[PBEsol] cubic Mg3P2 (remark: doubtful: it includes the strain energy of another functional's geometry): formation enthalpy = -0.6 eV atom⁻¹; vs lab value: formation enthalpy -466 kJ/mol (cubic)
[PET-OMAD-S (machine-learned potential)] In5AsSb4 (R3m): min. optical phonon freq. at Γ (imag. as negative) = 25.30 cm⁻¹
[PBEsol] In2AsP (P-4m2), +1.2% biaxial strain in the (001) plane (remark: doubtful: the gap is so narrow that the bands may be crossed or inverted): calculated minimum vertical band gap = 0.042 eV
[PBEsol] YTaO4 (P-4m2), at 4.5 GPa: directionally averaged hole effective mass (harmonic mean) = 1.290 m_e
[GW (G0W0 from PBE)] rock-salt SrTe (Fm-3m), -2.4% uniaxial deformation along [001]: calculated E_g = 2.9 eV; vs lab value: unstrained SrTe (Fm-3m): smallest direct gap 3.6 eV (optical spectroscopy)
[rVV10] Sb2S3 (R-3m), -1.5% (0001) biaxial strain: E(ε) − E(0) = 3.701 meV/atom, mean in-plane stress (negative in compression) = -1.595 GPa
[SevenNet-0 (machine-learned potential)] InAu2Sb (P-6m2): formation enthalpy = -0.1 eV atom⁻¹
[r²SCAN+D3(BJ)-ATM] TiSiC2 (R3m), -1.6% uniaxial strain along [0001]: calculated minimum vertical band gap = 1.704 eV
[PET-OMAD-S+D3(BJ) (machine-learned potential)] CaCdF4 (P4/mmm), +0.8% (100) biaxial strain: min. optical phonon freq. at Γ (imag. as negative) = 112.9 cm⁻¹
[PBEsol] Al3BN4 (Pm): calculated minimum vertical band gap = 4.130 eV
[PBEsol] Si8C7Ge (Pm), +2% (100) biaxial strain: distance from carbon to the furthest atom in its first coordination sphere = 2.066 angstrom, lattice strain Δd/d_0 of the (100) planes = -1.177 %
[MACE-MPA-0 (machine-learned potential)] Sn3N4 (P31c): arithmetic mean of the Voigt and Reuss shear moduli = 40.38 GPa, VRH-averaged elastic modulus E = 108.2 GPa, C11 = 166.2 GPa, C12 = 85.60 GPa, C13 = 81.87 GPa, C33 = 181.1 GPa; vs lab value: Sn3N4 (γ, spinel, Fd-3m): shear modulus 64 GPa (nanoindentation)